Simulation summary

Within PBEsol, Mg3ZnO4 in P3m1 (-1.5% biaxial strain in the (11-20) plane) is found to have a unit cell dimension a of 3.261 Å, a lattice parameter c of 10.03 Å, a D_calc of 3.580 g/cm3, an average nearest-neighbor distance ⟨d_NN⟩ of 1.967 Å, a shortest O nearest-neighbour distance of 1.958 Å and a maximum first-shell bond length around oxygen of 1.993 Å. cubic aluminium phosphide was studied in LDA, where its volume per atom equals 20.0 Å³ per atom. Within MS2, trigonal Ge3SSeTe in #156 is found to have a volume per atom of 22.6 Å³ per atom. trigonal Sn3ZrSe8 in #164 was studied in LDA, where its calculated smallest direct gap equals 0.657 eV. orthorhombic Ti2LuCsO6 in #38 (at 3 GPa) was studied in HSE06, where its calculated smallest direct gap equals 4.408 eV. trigonal MoAl2O6 in #162 was studied in PBEsol, where its direction-averaged hole mass m_h (harmonic mean) equals 0.765 m0, its modulus of rigidity (Hill average) equals 166.9 GPa, its Hill Young's modulus E_H equals 409.5 GPa, its elastic stiffness coefficient c11 equals 448.0 GPa and its elastic stiffness coefficient c12 equals 142.8 GPa. Within PBEsol, rhombohedral V2CO in #166 is found to have a volume per atom of 9.0 Å³ per atom. Within PET-OMat-S (machine-learned potential), Heusler Co2MnGe is found to have a ΔH_f of -0.27 eV atom⁻¹. Experimentally, Co2MnGe (Fm-3m) has a formation enthalpy of -126.4 kJ/mol (powder, 298 K, high-temperature direct synthesis calorimetry). tetragonal ordered Mo0.5W0.5O3 in #99 (-1.6% biaxial strain in the (001) plane) was studied in PBE0@PBE, where its calculated smallest direct gap equals 2.338 eV. hexagonal BiSb (bismuth antimonide) in #194 was studied in MS2, where its volume per atom equals 31.4 Å³ per atom. trigonal Bi2Mg2Ba in #164 was studied in r2SCAN, where its volume per atom equals 34.2 Å³ per atom. Measurements on it find a volume of 33.63 Å³/atom (diffraction). Within PBE, hexagonal ZrLu2N2S2 in #187 (on the lattice of Y2ZrN2S2) is found to have a direction-averaged hole mass m_h (harmonic mean) of 0.259 m0. Hf2RuNi in P4/mmm (+2% biaxial strain in the (001) plane, other dimensions held) was studied in r2SCAN, where its DOS within ~0.2 eV of E_F equals 0.672 states/eV per atom. Within PBE, monoclinic Sn2WFe in #4 is found to have a net magnetic moment μ of 0.52 μ_B/atom. PbCdSSe in Pmm2 was studied in PET-OMAD-S (machine-learned potential), where its volume per atom equals 25.5 Å³ per atom. orthorhombic SnCe2S5 in #55 (-0.5% biaxial strain in the (100) plane) was studied in CHGNet 0.3.0 (machine-learned potential) (remark: doubtful: it relaxed to a cell whose proportions differ from the given one's by over 8%), where its strain energy equals 0.295 meV atom⁻¹ and its average in-plane stress (σ_xx + σ_yy)/2 (tensile > 0) equals -0.408 GPa. Within r2SCAN, inverse perovskite InSc3C is found to have a polycrystalline P-wave velocity of 6.931 km/s, a transverse elastic wave velocity in the polycrystal of 4.382 km/s and a Θ_D (elastic) of 539.4 K. trigonal Mg2CaAs2 in #164 (+0.8% biaxial strain in the (0001) plane) was studied in GW (G0W0@PBE), where its calculated smallest direct gap equals 2.205 eV. Within PBE, trigonal CdSrBaAs2 in #156 is found to have a bulk modulus of 32 GPa. ZrO2 in P42/nmc was studied in LDA+U, where its calculated smallest direct gap equals 4.076 eV. Experiment gives ZrO2 (tetragonal, P42/nmc) a smallest direct gap of 5.87 eV (film, nanostructure, 5 nm layers in Al2O3 nanolaminate, Al2O3 absorption subtracted, optical transmission and reflection). Ge3SiO8 in C2 (+1.6% biaxial strain in the (010) plane) was studied in PBE, where its calculated smallest direct gap equals 3.599 eV. Within revPBE, rhombohedral AgCsF2 in #166 is found to have a ΔH_f of -1.92 eV atom⁻¹. orthorhombic Zr2HfSiO8 in #25 (on the lattice of HfZr2TiO8) was studied in PBEsol, where its average nearest-neighbor distance ⟨d_NN⟩ equals 2.000 Å and its mean distance d_avg of the 4 nearest atoms from the Si site equals 1.938 Å. monoclinic NbHf2TiO8 in #12 was studied in PBE, where its ΔH_f equals -3.06 eV atom⁻¹. epsilon-SnAg3 was studied in BLYP, where its volume per atom equals 21.2 Å³ per atom. Experiment gives SnAg3 (Pmmn) a volume of 18.49 Å³/atom (diffraction). Within MS2, hexagonal ordered Si0.5Ge0.5 in #194 (remark: doubtful: it includes the strain energy of another functional's geometry) is found to have a relative energy E_rel (reference: Cm structure) of 415.8 meV atom⁻¹. Within PBEsol, trigonal ordered Cd0.8Hg0.2Se in #156 (P3m1 order with 20% unlike pairs) (remark: doubtful: the gap is so narrow that the bands may be crossed or inverted) is found to have a calculated smallest direct gap of 0.030 eV. Within PBE, monoclinic ordered Hf0.5Zr0.5Se2 in #11 (-2% uniaxial strain along [100]) is found to have a volume per atom of 23.4 Å³ per atom. Within GLLB-SC, rhombohedral SbI3 (antimony triiodide) in #148 (on the lattice of AsI3) is found to have an electron effective mass of 0.52 m0. Within LDA, rhombohedral germanium monotelluride is found to have a bulk modulus of 49 GPa. Experimentally, GeTe (R3m) has a bulk modulus of 36.7 GPa (resonant ultrasound spectroscopy at room temperature). Within SevenNet-0+D3(BJ) (machine-learned potential), tetragonal Zn2SnO4 (zinc orthostannate) in #122 is found to have a ΔH_f of -1.49 eV atom⁻¹. Within MS2, tetragonal SrRbBr2I in #123 is found to have an electron effective mass of 0.41 m0.